At the r2SCAN meta-GGA level, CoNi4Pd3 (I4/mmm, no. 139) shows a zz component of the Co electric-field-gradient tensor in its principal axis system of 5.28 ×10²¹ V/m², a quadrupole asymmetry parameter for cobalt of 0.00, a Co quadrupolar coupling constant CQ (absolute value) of 53.6 MHz and a highest Co NQR frequency of 11.5 MHz. At the r2SCAN+rVV10 level, C28H20N2O4 (P-1, no. 2) shows a zz component of the N electric-field-gradient tensor in its principal axis system of -10.1 ×10²¹ V/m², a quadrupole asymmetry parameter for nitrogen of 0.11, a N quadrupolar coupling constant CQ (absolute value) of 4.99 MHz and a highest N NQR frequency of 3.88 MHz. According to r2SCAN meta-GGA, MgBeGeO4 (I-4, no. 82) has a zz component of the O electric-field-gradient tensor in its principal axis system of 9.07 ×10²¹ V/m², a quadrupole asymmetry parameter for oxygen of 0.48, an O quadrupolar coupling constant CQ (absolute value) of 5.61 MHz and a highest O NQR frequency of 1.62 MHz. At the r2SCAN+rVV10 level, Pb2SbI (R-3m) shows a zz component of the Pb electric-field-gradient tensor in its principal axis system of 9.75 ×10²¹ V/m², a quadrupole asymmetry parameter for lead of 0.00, a zz component of the Sb electric-field-gradient tensor in its principal axis system of -5.33 ×10²¹ V/m², a quadrupole asymmetry parameter for antimony of 0.00, a Sb quadrupolar coupling constant CQ (absolute value) of 70.0 MHz and a highest Sb NQR frequency of 21.0 MHz. At the r2SCAN meta-GGA level, FeGeOS (Pca21, no. 29) shows a zz component of the O electric-field-gradient tensor in its principal axis system of -8.33 ×10²¹ V/m², a quadrupole asymmetry parameter for oxygen of 0.80, an O quadrupolar coupling constant CQ (absolute value) of 5.16 MHz, a highest O NQR frequency of 1.41 MHz, a zz component of the S electric-field-gradient tensor in its principal axis system of 4.13 ×10²¹ V/m² and a quadrupole asymmetry parameter for sulfur of 0.32. At the r2SCAN+rVV10 level, CsNa2BSe3 (Pmmn, no. 59) shows a zz component of the Cs electric-field-gradient tensor in its principal axis system of -8.80 ×10²¹ V/m², a quadrupole asymmetry parameter for cesium of 0.22, a Cs quadrupolar coupling constant CQ (absolute value) of 0.730 MHz, a highest Cs NQR frequency of 0.156 MHz, a zz component of the Na electric-field-gradient tensor in its principal axis system of 0.66 ×10²¹ V/m² and a quadrupole asymmetry parameter for sodium of 0.09. According to r2SCAN meta-GGA, Ca2LaZn4Si4 (Immm, no. 71) has a zz component of the Ca electric-field-gradient tensor in its principal axis system of 0.41 ×10²¹ V/m², a quadrupole asymmetry parameter for calcium of 0.67, a Ca quadrupolar coupling constant CQ (absolute value) of 0.403 MHz, a highest Ca NQR frequency of 0.082 MHz, a zz component of the La electric-field-gradient tensor in its principal axis system of -2.81 ×10²¹ V/m² and a quadrupole asymmetry parameter for lanthanum of 0.80. At the r2SCAN+U level, SrAg2FeF8 (P2/m, no. 10) shows a zz component of the Fe electric-field-gradient tensor in its principal axis system of 4.44 ×10²¹ V/m² and a quadrupole asymmetry parameter for iron of 0.29. At the r2SCAN meta-GGA level, Ba2ZnGe2O7 (P-421m, no. 113) shows a zz component of the Ba electric-field-gradient tensor in its principal axis system of -8.50 ×10²¹ V/m², a quadrupole asymmetry parameter for barium of 0.61, a Ba quadrupolar coupling constant CQ (absolute value) of 48.5 MHz, a highest Ba NQR frequency of 25.7 MHz, a zz component of the Zn electric-field-gradient tensor in its principal axis system of 4.37 ×10²¹ V/m² and a quadrupole asymmetry parameter for zinc of 0.00. According to r2SCAN meta-GGA, Pd2InSn (Imma, no. 74) has a zz component of the In electric-field-gradient tensor in its principal axis system of -9.66 ×10²¹ V/m², a quadrupole asymmetry parameter for indium of 0.21, an In quadrupolar coupling constant CQ (absolute value) of 180 MHz, a highest In NQR frequency of 30.0 MHz, a zz component of the Sn electric-field-gradient tensor in its principal axis system of -11.3 ×10²¹ V/m² and a quadrupole asymmetry parameter for tin of 0.31. At the r2SCAN meta-GGA level, Gd2GeO5 (C2/c, no. 15) shows a zz component of the Ge electric-field-gradient tensor in its principal axis system of 3.90 ×10²¹ V/m², a quadrupole asymmetry parameter for germanium of 0.98, a Ge quadrupolar coupling constant CQ (absolute value) of 18.5 MHz and a highest Ge NQR frequency of 2.83 MHz. At the r2SCAN meta-GGA level, Mn2As (P4/nmm) shows a zz component of the As electric-field-gradient tensor in its principal axis system of -1.04 ×10²¹ V/m², a quadrupole asymmetry parameter for arsenic of 0.00, an As quadrupolar coupling constant CQ (absolute value) of 7.81 MHz and a highest As NQR frequency of 3.90 MHz. At the r2SCAN meta-GGA level, LaNi3PtB (P6/mmm, no. 191) shows a zz component of the Ni electric-field-gradient tensor in its principal axis system of 3.61 ×10²¹ V/m², a quadrupole asymmetry parameter for nickel of 0.44, a Ni quadrupolar coupling constant CQ (absolute value) of 14.1 MHz, a highest Ni NQR frequency of 7.30 MHz, a zz component of the B electric-field-gradient tensor in its principal axis system of -0.38 ×10²¹ V/m² and a quadrupole asymmetry parameter for boron of 0.00. At the r2SCAN meta-GGA level, MgCuSn (P-62m, no. 189) shows a zz component of the Mg electric-field-gradient tensor in its principal axis system of 0.43 ×10²¹ V/m², a quadrupole asymmetry parameter for magnesium of 0.02, a Mg quadrupolar coupling constant CQ (absolute value) of 2.05 MHz, a highest Mg NQR frequency of 0.616 MHz, a zz component of the Sn electric-field-gradient tensor in its principal axis system of -12.2 ×10²¹ V/m² and a quadrupole asymmetry parameter for tin of 0.92. At the r2SCAN meta-GGA level, Ag2AuSb (P4/mmm) shows a zz component of the Ag electric-field-gradient tensor in its principal axis system of 1.58 ×10²¹ V/m², a quadrupole asymmetry parameter for silver of 0.71, a zz component of the Sb electric-field-gradient tensor in its principal axis system of -7.43 ×10²¹ V/m², a quadrupole asymmetry parameter for antimony of 0.00, a Sb quadrupolar coupling constant CQ (absolute value) of 97.5 MHz and a highest Sb NQR frequency of 29.2 MHz. According to r2SCAN+rVV10, Sc(HCO2)3 (R-3c, no. 167) has a zz component of the Sc electric-field-gradient tensor in its principal axis system of -1.78 ×10²¹ V/m², a quadrupole asymmetry parameter for scandium of 0.00, a Sc quadrupolar coupling constant CQ (absolute value) of 9.49 MHz, a highest Sc NQR frequency of 2.03 MHz, a zz component of the H electric-field-gradient tensor in its principal axis system of 2.58 ×10²¹ V/m² and a quadrupole asymmetry parameter for hydrogen of 0.05. At the r2SCAN meta-GGA level, SrRhNpO6 (P-31c) shows a zz component of the O electric-field-gradient tensor in its principal axis system of 6.94 ×10²¹ V/m², a quadrupole asymmetry parameter for oxygen of 0.61, an O quadrupolar coupling constant CQ (absolute value) of 4.30 MHz and a highest O NQR frequency of 1.21 MHz. At the r2SCAN+rVV10 level, 2H-NbSe2 (P63/mmc, no. 194) shows a zz component of the Nb electric-field-gradient tensor in its principal axis system of -7.68 ×10²¹ V/m², a quadrupole asymmetry parameter for niobium of 0.00, a Nb quadrupolar coupling constant CQ (absolute value) of 59.4 MHz, a highest Nb NQR frequency of 9.91 MHz, a zz component of the Se electric-field-gradient tensor in its principal axis system of -5.92 ×10²¹ V/m² and a quadrupole asymmetry parameter for selenium of 0.00. Experimentally, it has a quadrupole coupling of 62 MHz (for Nb, roughly, for ⁹³Nb, above the charge-density-wave transition, by nuclear magnetic resonance). According to r2SCAN meta-GGA, Mg2PtGe (P63/mmc) has a zz component of the Mg electric-field-gradient tensor in its principal axis system of -0.36 ×10²¹ V/m², a quadrupole asymmetry parameter for magnesium of 0.00, a Mg quadrupolar coupling constant CQ (absolute value) of 1.71 MHz, a highest Mg NQR frequency of 0.513 MHz, a zz component of the Ge electric-field-gradient tensor in its principal axis system of 14.8 ×10²¹ V/m² and a quadrupole asymmetry parameter for germanium of 0.00. According to r2SCAN meta-GGA, LaNiRhSbAs (P4/nmm) has a zz component of the La electric-field-gradient tensor in its principal axis system of -4.36 ×10²¹ V/m², a quadrupole asymmetry parameter for lanthanum of 0.00, a La quadrupolar coupling constant CQ (absolute value) of 21.7 MHz, a highest La NQR frequency of 4.65 MHz, a zz component of the Ni electric-field-gradient tensor in its principal axis system of -0.20 ×10²¹ V/m² and a quadrupole asymmetry parameter for nickel of 0.00. At the r2SCAN+U level, RbCaTiF6 (Imma) shows a zz component of the Rb electric-field-gradient tensor in its principal axis system of -2.96 ×10²¹ V/m², a quadrupole asymmetry parameter for rubidium of 0.05, a Rb quadrupolar coupling constant CQ (absolute value) of 9.56 MHz, a highest Rb NQR frequency of 4.78 MHz, a zz component of the Ca electric-field-gradient tensor in its principal axis system of -4.86 ×10²¹ V/m² and a quadrupole asymmetry parameter for calcium of 0.75. According to r2SCAN meta-GGA, Sr2Pd2Ga (Immm, no. 71) has a zz component of the Sr electric-field-gradient tensor in its principal axis system of -5.70 ×10²¹ V/m², a quadrupole asymmetry parameter for strontium of 0.49, a Sr quadrupolar coupling constant CQ (absolute value) of 42.0 MHz, a highest Sr NQR frequency of 6.87 MHz, a zz component of the Pd electric-field-gradient tensor in its principal axis system of -9.44 ×10²¹ V/m² and a quadrupole asymmetry parameter for palladium of 0.80. According to r2SCAN meta-GGA, Rb2ZnH4 (Pnma, no. 62) has a zz component of the Zn electric-field-gradient tensor in its principal axis system of 0.69 ×10²¹ V/m², a quadrupole asymmetry parameter for zinc of 0.54, a Zn quadrupolar coupling constant CQ (absolute value) of 2.04 MHz and a highest Zn NQR frequency of 0.582 MHz. According to r2SCAN+U, Fr3MoF7 (P4/mbm, no. 127) has a zz component of the Mo electric-field-gradient tensor in its principal axis system of -16.7 ×10²¹ V/m², a quadrupole asymmetry parameter for molybdenum of 0.18, a Mo quadrupolar coupling constant CQ (absolute value) of 8.89 MHz and a highest Mo NQR frequency of 2.65 MHz.